AlBe4Cu [F-43m], -3% biaxial strain in the (110) plane
functional: CHGNet 0.3.0 (machine-learned potential)
strain energy: 9.415 meV per atom
half-trace of the in-plane stress tensor (compression negative): -4.956 GPa

Au2Hf [I4/mmm]
functional: GGA-PBE
mean density of states in a window of roughly ±0.2 eV centred on E_F: 0.481 states/eV per atom
mean carrier speed at the Fermi energy: 3.049 10⁵ m/s

Ag2Se [I4/mmm], -0.5% biaxial strain in the (001) plane
functional: PET-OMat-S (machine-learned potential)
lowest q = 0 optical phonon frequency ν_opt (minus sign if imaginary): 39.32 cm⁻¹

Ba2TiSnO6 [P4/mmm], +2.4% biaxial strain in the (001) plane, other dimensions held
functional: r²SCAN
strain energy: 17.32 meV per atom
half-trace of the in-plane stress tensor (compression negative): 8.465 GPa

W3ReSe8 [P-6m2], at 3 GPa
functional: PBE+D3(BJ)
relative change in volume ΔV/V_0: -4.926 %

ordered MoS0.5Se1.5, 2D slab, -1% uniaxial strain in its plane, at right angles to a shortest lattice vector
functional: Stillinger-Weber (force field)
strain energy: 0.971 meV per atom
uniaxial stress (tension positive): -1.010 N/m

Ba2NbO6Sb [P4/mmm]
functional: rSCAN
remark: doubtful
mean density of states in a window of roughly ±0.2 eV centred on E_F: 0.134 states/eV per atom

ZnSiN2 (zinc silicon nitride) [R3m]
functional: PBE0@PBE
theoretical VBM–CBM gap: 2.72 eV

In2ZnF4 [I4/mmm]
functional: PET-OMat-S (machine-learned potential)
remark: without LO-TO splitting
highest Γ-point phonon frequency: 369 cm⁻¹

Fe2MnSi [R-3m], -2% biaxial strain in the (11-20) plane
functional: GGA-PBE
remark: doubtful
V/N: 10.6 Å^3/atom
experimental value: unstrained Fe2MnSi (Fm-3m): volume = 10.92 Å³/atom (diffraction)

NiSiV [F-43m]
functional: GGA-PBEsol
enthalpy of formation: -0.36 eV/atom

ordered Ta0.5Nb0.5WS4 [Pmm2]
functional: PBE+D3(BJ)
distance from Nb to its farthest first-shell neighbor: 2.465 angstrom

Co4GeMg [P-6m2], at 5 GPa
functional: GGA-PBE
remark: doubtful
magnetic moment per atom: 0.56 μB per atom

osbornite (titanium(III) nitride), -1% biaxial strain in the (110) plane
functional: GFN1-xTB (tight binding)
V/N: 9.1 Å^3/atom
experimental value: unstrained TiN (Fm-3m): volume = 9.51 Å³/atom (diffraction)

Al2AsGaSb2 [P3m1]
functional: GGA-PBE
remark: doubtful: the gap is so narrow that the bands may be crossed or inverted
theoretical minimum vertical band gap: 0.060 eV

gamma-titanium monohydride [P4_2/mmc], +1.5% biaxial strain in the (001) plane
functional: PET-OMAD-S (machine-learned potential)
V/N: 9.8 Å^3/atom

cubic perovskite barium metatitanate, +1% uniaxial strain along [111]
functional: r²SCANh
theoretical minimum vertical band gap: 2.916 eV
experimental value: unstrained BaTiO3 (Pm-3m): band gap = 3.41 eV (thermal gap from high-temperature equilibrium conductivity (above 600 C), conductivity minimum vs PO2)

CaCu5-type Co5Y, -1.5% biaxial strain in the (0001) plane
functional: SevenNet-l3i5 (machine-learned potential)
strain energy: 4.131 meV per atom
half-trace of the in-plane stress tensor (compression negative): -3.266 GPa

HfZrCSe [R3m]
functional: GGA-PBEsol
remark: doubtful: the smearing may have much effect on the result
N(E_F): 0.271 states/eV per atom

TlTe (thallium monotelluride) [I4/mcm], -2% biaxial strain in the (100) plane
functional: GGA-PBEsol
remark: doubtful
mean density of states in a window of roughly ±0.4 eV centred on E_F: 0.233 states/eV per atom

N4NbTi2V [C2/m], +2.4% biaxial strain in the (001) plane
functional: GGA-PBEsol
cell parameter a: 10.16 angstrom
b-axis length: 3.059 angstrom
c lattice constant: 5.084 angstrom
ρ_calc: 6.305 g/cm3
mean distance to the closest neighbouring atom: 2.068 angstrom
d_min(Ti–first shell): 2.026 angstrom

B4CoFeNi2 [Pm], -3.6% uniaxial strain along [100]
functional: SevenNet-l3i5 (machine-learned potential)
V/N: 8.0 Å^3/atom

Si2N2O [Cmc21]
functional: GGA-PBEsol
cell parameter a: 8.931 angstrom
b-axis length: 5.521 angstrom
c lattice constant: 4.868 angstrom
ρ_calc: 2.773 g/cm3
mean distance to the closest neighbouring atom: 1.671 angstrom
d_min(Si–first shell): 1.633 angstrom
experimental value: a = 8.891, b = 5.478, c = 4.83 Å (diffraction, on the paper's own axes), density = 2.84 g/cm³ (sinoite)

AuK5PSb [P6_3mc]
functional: DFT-LDA
remark: doubtful
direction-averaged hole mass m_h (harmonic mean): 2.066 m_e